## Cu3Au-type PtCu3
vdW-DF2 results
enthalpy of formation: -0.14 eV per atom
experiment: formation enthalpy -43.2 kJ/mol

## rock-salt lanthanum phosphide (space group Fm-3m, #225)
vdW-DF3-opt2 results
enthalpy of formation: -1.61 eV per atom
experiment: formation enthalpy -72.2 kcal/mol, or -1.57 eV/atom (NaCl type)

## osmium diselenide (OsSe2) (space group Pa-3, #205)
PBE+D3 results
enthalpy of formation: -0.24 eV per atom
experiment: formation enthalpy -28.7 kcal/mol, or -0.415 eV/atom (298 K)

## CeCu2Si2 (space group I4/mmm, #139)
HSE06+D3 results
enthalpy of formation: -0.71 eV per atom

## chalcopyrite CuAlSe2 (space group I-42d)
LAK results
enthalpy of formation: -0.75 eV per atom

## KV2O4(IO3)3 (space group Ima2, #46)
r²SCANh results
enthalpy of formation: -1.23 eV per atom

## skutterudite cobalt triphosphide
B3LYP results
enthalpy of formation: -0.38 eV per atom
experiment: formation enthalpy -65 kcal/mol (298 K)

## Ba2TbNbO6 (space group I4/m)
B3LYP results
enthalpy of formation: -3.37 eV per atom

## zinc chromite (ZnCr2O4) (space group Fd-3m, #227)
r²SCAN+D4 results
enthalpy of formation: -2.34 eV per atom
experiment: formation enthalpy -1548.1 kJ/mol (298 K)

## Bi12SiO20 (space group I23)
revTPSS results
enthalpy of formation: -1.40 eV per atom

## wurtzite beryllium oxide
HSE results
enthalpy of formation: -2.87 eV per atom
experiment: formation enthalpy -610.9 kJ/mol (hexagonal, 293 K)

## CoSb3 (space group Im-3)
HSE results
enthalpy of formation: -0.12 eV per atom
experiment: formation enthalpy -15 kcal/mol (298 K)

## Ca4LaO(BO3)3 (space group Cm)
revTPSS results
enthalpy of formation: -2.99 eV per atom

## β-cadmium tellurite
HSEsol results
enthalpy of formation: -1.14 eV per atom
experiment: CdTeO3 (phase not stated): formation enthalpy -1.338 eV/atom (crystalline)

## double perovskite Ba2CoWO6
r²SCAN+D4 results
enthalpy of formation: -2.66 eV per atom

## pyrite-type silicon diphosphide
r²SCAN+D4 results
enthalpy of formation: -0.18 eV per atom